DFT results

Within DD-r²SCANH, S₈O (Pca2₁, No. 29) (at 8 GPa) is found to have a calculated direct band gap of 2.842 eV. ordered CuTlSi₀.₅Ge₀.₅Se₄ (C2, No. 5) was studied in TASK, where its calculated direct band gap equals 0.781 eV. Cu₂CdSiS₂Se₂ (C2, No. 5) (+2.25% shear strain between [100] and [010]) was studied in PBEsol, where its calculated direct band gap equals 0.667 eV. Within DSH, LuInOSe₂ (P4/nmm, No. 129) is found to have a calculated direct band gap of 1.542 eV. Within HSE06, BaAl2HfO6 (R-3) is found to have a calculated direct band gap of 5.671 eV. GaSeBr7 (Pc) (+2% uniaxial strain along [100], other dimensions held) was studied in PBEsol0, where its calculated direct band gap equals 3.868 eV. Sr₃AsClBr₂ (P4/mmm, No. 123) (-0.5% biaxial strain in the (001) plane) was studied in TASK, where its calculated direct band gap equals 2.809 eV. Within MS1, BaTi2O5 (C2/m) (+3.38% shear strain between [100] and [010]) is found to have a calculated direct band gap of 3.053 eV. Within HSE06, MgZnO2 (C2/m) (+1.5% biaxial strain in the (001) plane) is found to have a calculated direct band gap of 3.862 eV. In experiments on MgZnO2 (alloy, P63mc), the band gap is 4.5 eV (film). MgZnMo2N4 (P-3m1) (-3.6% uniaxial strain along [0001], other dimensions held) was studied in HSE06, where its calculated direct band gap equals 2.471 eV. ScZn₂SbO₆ (R3, No. 146) was studied in HSE12s, where its calculated direct band gap equals 4.822 eV. Within MS2, ordered Ga₀.₇₅Al₀.₂₅P₀.₅As₀.₅ (Fmm2, No. 42) is found to have a calculated direct band gap of 1.722 eV. Within HSE06, LaYO₃ (R-3, No. 148) (+1.5% biaxial strain in the (11-20) plane, other dimensions held) is found to have a calculated direct band gap of 5.882 eV, a strain-induced change in total energy of 6.050 meV atom⁻¹ and an average in-plane stress (tensile positive) of 3.919 GPa. Within sX-LDA, TiSi2-type RuAl₂ (+2.4% uniaxial strain along [010]) is found to have a calculated direct band gap of 1.395 eV. Within HSE06, In2Ga3As5 (Imm2) is found to have a calculated direct band gap of 0.802 eV. When Ga0.6In0.4As (alloy, F-43m) is measured, the band gap is 0.9 eV (polycrystal, direct, n-type, extrapolated to 0 K, optical absorption). Ba2LaTaO6 (R-3) (+1.5% uniaxial strain along [1-100]) was studied in HSE06, where its calculated direct band gap equals 5.197 eV, its strain-induced change in total energy equals 0.344 meV atom⁻¹ and its tension-positive uniaxial stress equals 1.707 GPa. C20H19NO4 (P-1) (-3.6% biaxial strain in the (010) plane, other dimensions held) was studied in rVV10, where its calculated direct band gap equals 1.902 eV. C₂HgN₂Te₂ (C2/m, No. 12) was studied in r²SCAN+D3(BJ), where its calculated direct band gap equals 1.649 eV. Ga2Si2S5O (Cm) was studied in DD-r²SCANH, where its calculated direct band gap equals 2.470 eV. Sr₂CaMgCl₈ (Cmmm, No. 65) (+2% biaxial strain in the (100) plane, other dimensions held) was studied in TM, where its calculated direct band gap equals 4.842 eV. Sr₂GeO₂Te₂ (C2/m, No. 12) was studied in HSE06, where its calculated direct band gap equals 1.391 eV. Within HSE12, Pb₄GeSTe₄ (I4mm, No. 107) is found to have a calculated direct band gap of 0.831 eV. CsAgAu₂Se₂ (C2/m, No. 12) (-1.6% biaxial strain in the (001) plane) was studied in HSE06, where its calculated direct band gap equals 2.865 eV, its hole conductivity effective mass (directional harmonic mean) equals 0.532 m₀, its strain-induced change in total energy equals 0.807 meV atom⁻¹ and its average in-plane stress (tensile positive) equals -0.264 GPa. Li4HF3 (Pm-3m) (-0.75% uniaxial strain along [111]) was studied in PBEsol, where its calculated direct band gap equals 6.860 eV. Within LDA, C₂H₅N₁₁O₂ (P-1, No. 2) (at 3 GPa) is found to have a calculated direct band gap of 1.698 eV. InGaAlSe₃ (Cm, No. 8) was studied in r2SCAN, where its calculated direct band gap equals 1.835 eV. Within r2SCAN, ZrSiS₄ (I4₁/amd, No. 141) is found to have a calculated direct band gap of 2.022 eV. CaSe2 (Pna21) was studied in mBJ, where its calculated direct band gap equals 2.038 eV. Sr₄Hf₃O₁₀ (I4/mmm, No. 139) (-1% biaxial strain in the (110) plane) was studied in HSE06, where its calculated direct band gap equals 5.498 eV. Within PBEsol, thoreaulite (Ta₂SnO₆) (+2% uniaxial strain along [010]) is found to have a calculated direct band gap of 2.211 eV. Within HSE06, ZnSnCl₆ (R-3, No. 148) (+3% biaxial strain in the (0001) plane) is found to have a calculated direct band gap of 3.075 eV, a strain-induced change in total energy of 3.814 meV atom⁻¹ and an average in-plane stress (tensile positive) of 0.997 GPa. Within DD-RSH-CAM, CdTiWO₆ (P-31c, No. 163) is found to have a calculated direct band gap of 5.027 eV.